* Sc₃Fe₂Cu [No. 123]: DFT (PBEsol) density of states within about 0.2 eV of the Fermi level 0.913 states/eV per atom
* Ti2Ni4CdGa [P4/mmm]: MS1 formation energy -0.27 eV per atom
* Pt₂PdNi₃ [No. 156]: SevenNet-l3i5 (machine-learned potential) lowest optical phonon at the zone centre (negative if imaginary) 13.32 cm⁻¹
* CuAlTe₂ (copper aluminum telluride) [No. 25]: HSE06 hybrid DFT energy relative to the I-42d order 10.79 meV/atom
* AgZrNO [No. 123], at 5 GPa: revTPSS density of states within about 0.2 eV of the Fermi level 0.225 states/eV per atom, mean Fermi velocity 6.409 10⁵ m/s
* Rb₃TaSeTe₃ [No. 36], Cm-ordered, unlike-pair fraction 40%: r2SCAN meta-GGA hole mass (harmonic mean over directions) 0.978 m_e
* Mo₅Pt₄Mn [No. 123]: DFT (PBEsol) formation energy -0.22 eV per atom
* InAl4As4Sb [R3m], +1% biaxial strain in the (0001) plane: vdW-DF3-opt2 calculated smallest direct gap 0.539 eV
* LaIr₂GaSi [No. 107]: LAK density of states within about 0.2 eV of the Fermi level 0.400 states/eV per atom
* Zr₄RhMn [No. 97]: PET-OMat-S (machine-learned potential) lowest optical phonon at the zone centre (negative if imaginary) 83.67 cm⁻¹
* ScCuO3 [R-3c]: OFR2 density of states within about 0.2 eV of the Fermi level 0.253 states/eV per atom
* Mn₅Co [No. 189], strained +4.5% in shear between [0001] and [11-20]: MEAM (force field) energy relative to the unstrained cell 2.401 meV/atom, shear stress 1.401 GPa
* NiPdAuZn₃ [No. 139], -0.75% equibiaxial strain in (110): DFT (PBEsol) density of states within about 0.4 eV of the Fermi level 0.321 states/eV per atom, energy relative to the unstrained cell 0.700 meV/atom, mean in-plane stress, positive in tension -1.248 GPa
* Fe₂AgGa₃ [No. 123], antiferromagnetic order between adjacent (100) planes: EV93 net magnetic moment 0.00 μB per atom
* SnSc₂Te₄ [No. 166]: rev-vdW-DF2 volume 32.1 Å³ per atom
* Rb2Ag3CrO4 [Ibam]: PBE+U lattice constant a 5.784 Å, lattice constant b 11.51 Å, lattice constant c 12.42 Å
* In₂Ga₂N₃As [No. 156], +1.6% uniaxial strain parallel to [0001]: r2SCAN meta-GGA calculated band gap 0.00 eV
* HfZr7 [Immm]: MACE-MPA-0 (machine-learned potential) shear modulus (Hill average) 38.26 GPa, Young's modulus (Hill average) 102.1 GPa, Poisson's ratio (Hill average) 0.334, longitudinal speed of sound in a polycrystal 4.570 km/s, transverse speed of sound in a polycrystal 2.280 km/s, elastic Debye temperature 267.6 K
* Cu₃AsSeS₃ [No. 38]: MACE-MPA-0 (machine-learned potential) volume 19.4 Å³ per atom
* TiPt₆Ge₆ [No. 191]: PBEsol+DMFT largest lasting moment of a d shell in the paramagnet 0.819 μB, largest instantaneous moment of a d shell 1.775 μB, mass enhancement of the quasiparticles 1.372
* CO₂ (carbon dioxide) [No. 205], +3% uniaxial strain parallel to [110]: r2SCAN+rVV10 hole mass (harmonic mean over directions) 5.141 m_e
* alpha-PbO2-type stannic oxide, +2.4% [001] uniaxial strain, lateral dimensions fixed: HSE06 hybrid DFT calculated smallest direct gap 2.882 eV, median energy of the optical transitions 10.75 eV, energy relative to the unstrained cell 6.677 meV/atom, uniaxial stress, positive in tension 7.886 GPa [experiment: SnO2 (Pbcn): band gap = 3.74 eV (film, optical transmission)]
* Ti₂MoCo₆Ni₃ [No. 160]: r2SCAN meta-GGA bulk modulus 245 GPa
* C₆H₈O₄ [No. 1], (010)-plane biaxial strain: +3.6%, cell clamped out of plane: HSE06+D3 mean distance to the nearest neighbour 1.093 Å, shortest distance from O to its first shell of neighbours 0.972 Å, longest distance from O to its first shell of neighbours 1.436 Å
* Ni₆PtPd [No. 8]: DFT (PBEsol) mean distance from the Ni site to its 12 nearest neighbours 2.541 Å
* rock salt neptunium monobismuthide: MACE-MPA-0 (machine-learned potential) (remark: doubtful: the cell is unstable against strain in DFT) shear modulus (Hill average) 29.16 GPa, Young's modulus (Hill average) 73.48 GPa, elastic constant C11 135.7 GPa, elastic constant C12 8.66 GPa, elastic constant C44 16.27 GPa, Poisson's ratio (Hill average) 0.260
* Ti2HfMoC4 [C2/m]: DFT (PBEsol) volume 10.5 Å³ per atom
* Pd₃Si [No. 221]: DFT (PBEsol) calculated band gap 0.00 eV
* LaCo [No. 194], -0.5% equibiaxial strain in (0001): PBEsol+SOC density of states within about 0.2 eV of the Fermi level 0.720 states/eV per atom, largest spin moment on one atom 0.674 μB, largest orbital moment on one atom, in size 0.027 μB
* Cd₃CaO₄ [No. 65], +1% equibiaxial strain in (001): optB88-vdW volume 13.7 Å³ per atom
* In₄BAs₃Sb₂ [No. 160]: PBEsol+D3 (remark: doubtful: it includes the strain energy of another functional's geometry) formation energy 0.05 eV per atom
* Mg2TaN3 [C2/c], -1.5% uniaxial strain along [010]: r2SCAN meta-GGA hole mass (harmonic mean over directions) 0.607 m_e, energy relative to the unstrained cell 1.030 meV/atom, uniaxial stress, positive in tension -1.657 GPa